First-principles data

DFT (r2SCAN) gives Li3CuCl4 (R3m) a computed direct band gap of 2.237 eV.
DFT (r2SCAN) gives a (0001) slab of Rh2Pd3 (approximately 11 Å thick, {111} in cubic notation) an electronic DOS in a window of about ±0.2 eV centered on the Fermi energy of 2.276 states/eV per atom.
r2SCAN+D3(BJ) predicts that In3Ga5Se6S2 (Pm) has a computed largest E_g near the Fermi energy of 1.192 eV and a computed occupied-unoccupied gap of 1.192 eV.
DFT (PBEsol) predicts that arsenic on the germanium site in Y4SiGeS2 (I-4m2) (1 of 4 replaced) has an electronic DOS in a window of about ±0.4 eV centered on the Fermi energy of 0.217 states/eV per atom.
PBEsol+DMFT predicts that BaRuIrGe2 (I-4m2) has a maximum PM-phase persistent d-shell moment of 0.084 Bohr magnetons, an instantaneous d-shell moment (maximum over sites) of 1.436 Bohr magnetons and a QP mass enhancement of 1.078.
MN12-SX predicts that MgZn3O4 (Pmc21) has a computed largest E_g near the Fermi energy of 2.816 eV and a computed occupied-unoccupied gap of 2.816 eV. When Mg0.25Zn0.75O (alloy, wurtzite, P63mc) is measured, the band gap is 3.8 eV (film, 300 K, optical absorption).
r2SCAN+SOC gives ScSeS (C2/m) (remark: doubtful: it includes the strain energy of another functional's geometry) an E_f of -1.7 eV per atom.
WC gives a neutral P vacancy (site 4 of 8) in GaAl7P8 (P3m1) (64-atom cell, from the pure elements) (remark: doubtful: it includes the strain energy of another functional's geometry) an E_form of 4.0 eV.